- orthorhombic SnO2 (space group Pnma), (001) facet, t_film = 11.3 Å: r²SCAN calculated smallest valence-to-conduction band gap at the same k-point 2.224 eV [expt.: bulk SnO2 (tetragonal, P42/mnm): band gap 3.6 eV]
- CdI2 (space group P-3m1): DFT-LDA calculated smallest valence-to-conduction band gap at the same k-point 2.334 eV [expt.: CdI2 (P63mc): smallest direct gap 3.8 eV (at an unstated temperature, by optical reflectivity, on a single crystal)]
- trigonal BaCa2P2 (space group P-3m1), (10-11) facet, t_film = 7.2 Å: optB88-vdW calculated smallest valence-to-conduction band gap at the same k-point 1.679 eV
- tetragonal Ca3Al2O6 (space group I4/mmm), (101) facet, t_film = 7.2 Å: HSE calculated smallest valence-to-conduction band gap at the same k-point 4.812 eV
- orthorhombic HgGeSe (space group Pmn21), (100) facet, t_film = 7.8 Å: HSE calculated smallest valence-to-conduction band gap at the same k-point 1.009 eV
- monoclinic TlPO3 (space group P21/c), (001) facet, t_film = 18.1 Å: HSE12s calculated smallest valence-to-conduction band gap at the same k-point 5.331 eV
- trigonal Ca2TeCl2 (space group P-3m1), (11-20) facet, t_film = 9.0 Å: HSE03 calculated smallest valence-to-conduction band gap at the same k-point 3.197 eV
- orthorhombic MgCd2S3 (space group Cmc21), (010) facet, t_film = 7.1 Å: HSE calculated smallest valence-to-conduction band gap at the same k-point 3.143 eV
- In2PAs (space group Pca21): HISS calculated smallest valence-to-conduction band gap at the same k-point 0.280 eV
- YScN2 (space group I41/amd), (001) surface, 9.3 Å film: HISS calculated smallest valence-to-conduction band gap at the same k-point 1.708 eV
- monoclinic CaBiBS4 (space group C2/m): HISS+SOC calculated smallest valence-to-conduction band gap at the same k-point 2.951 eV, harmonic mean of the directional hole effective masses 0.627 m₀
- tetragonal ordered Cd0.6Zn0.4Te (space group I-4m2), (100) facet, t_film = 8.9 Å: HSE calculated smallest valence-to-conduction band gap at the same k-point 2.286 eV [expt.: Cd0.6Zn0.4Te (alloy, F-43m): band gap 1.84 eV (film, 4.5 K, exciton photoluminescence plus binding energy)]
- SnGeSSe3 (space group P21/m): HSE06+D3 calculated smallest valence-to-conduction band gap at the same k-point 1.049 eV
- trigonal BeZn2Se2Te (space group P3m1), (11-20) facet, t_film = 4.0 Å: HSE calculated smallest valence-to-conduction band gap at the same k-point 3.619 eV
- tetragonal ordered In0.4Al0.6Sb (space group I-4m2), (100) facet, t_film = 8.9 Å: DFT-LDA calculated smallest valence-to-conduction band gap at the same k-point 0.849 eV
- HfSeH2 (space group R-3m), sheet, 3 layers: r2SCAN+rVV10 calculated smallest valence-to-conduction band gap at the same k-point 1.225 eV